DFT results

According to MACE-MPA-0 (machine-learned potential), TiW4 [I4/m] has an atomic volume of 16.1 A^3/atom.
Experimentally, Au3In (Pmmn) has a volume of 17.98 Å³/atom (diffraction). According to HISS, Au3In [Pm-3m] has an atomic volume of 18.3 A^3/atom.